Simulation summary

compound; symmetry; system; method; remark; result; expt.
tetragonal Ba2RuSnO6; P4/mmm; -; PW91; -; calculated band gap 0.0 eV; -
monoclinic Bi2Sb4Se2Te7; Cm; -; PET-MAD-S 1.6+D3(BJ) (machine-learned potential); -; bulk modulus B0 29 GPa; -
monoclinic SnGeSb4Te8; P2/m; ε_[100] = +1.5%, uniaxial; rev-vdW-DF2; -; "lattice parameter along the a axis 7.634 Å; cell length b 4.313 Å; c-axis lattice parameter 13.85 Å; mass per unit volume 6.286 g/cm3; ⟨dNN⟩ 3.036 Å; shortest bond length from Sb to its first coordination sphere 3.018 Å"; -
trigonal GeBi4Te7; P-3m1; strained +6.75% in shear between [1-100] and [0001]; GFN1-xTB (tight binding); -; "energy relative to the unstrained structure 18.72 meV atom⁻¹; stress in shear 3.075 GPa"; -
rock-salt lead telluride; Fm-3m; -; SCAN; -; mean atomic volume 34 Å3/atom; volume = 33.61 Å³/atom (298 K, diffraction)
BaSrZr2O6; Pmm2; -; LDA; doubtful: it includes the strain energy of another functional's geometry; ΔHf -3.7 eV per atom; -
trigonal Mg2ZnO3; P-3m1; +1% biaxial (11-20) strain at constant perpendicular cell length; WC; -; calculated direct gap Eg,dir 2.994 eV; -
orthorhombic HfTi3O8; Immm; -; PBE; -; calculated direct gap Eg,dir 2.050 eV; -